MnAgCuAl (F4̄3m, No. 216), biaxially strained by -1% in the (001) plane; mBEEF; calculated bandgap 0.0 eV
Ni2Se (Cmcm), +2% uniaxial strain along [001]; DFT-HSE06; calculated bandgap 0.0 eV
Mg₂InSbO₆ (R3, No. 146); DFT-HSE06; calculated bandgap 4.1 eV
Sc₂Cu₉Ga (P4/mmm, No. 123), lattice fixed to that of Sc₂Co₉Ga; DFT-PBEsol; calculated bandgap 0.0 eV
SrAg₂GeSi (I4mm, No. 107); MS-PBEl; calculated bandgap 0.0 eV
PbSnO₃ (lead metastannate) (I4/mcm, No. 140); DD-PBE0; calculated bandgap 3.0 eV [experiment: PbSnO3 (Fd-3m): band gap = 2.8 eV (powder, UV-vis diffuse reflectance)]
C₄H₆O₂Se₂ (P1̄, No. 2); HSE06+D3(BJ); calculated bandgap 2.8 eV
ZrNi2Ge (P63/mmc), +2.4% biaxial strain in the (0001) plane; PBEsol+DMFT; calculated bandgap 0.0 eV
SnZnGe₂O₆ (R3, No. 146); N12-SX; calculated bandgap 3.9 eV
GaBNSb (P3m1, No. 156), at 4.5 GPa; rev-vdW-DF2; calculated bandgap 0.0 eV
Al₈N₂AsP₃Sb₂ (C2, No. 5), lattice fixed to that of Ga₈N₂AsP₃Sb₂; SCAN; calculated bandgap 1.1 eV
GaN (gallium(III) nitride) (R3m, No. 160); DFT-HSE06; calculated bandgap 3.1 eV [experiment: GaN (P63mc): band gap = 3.39 eV (bulk)]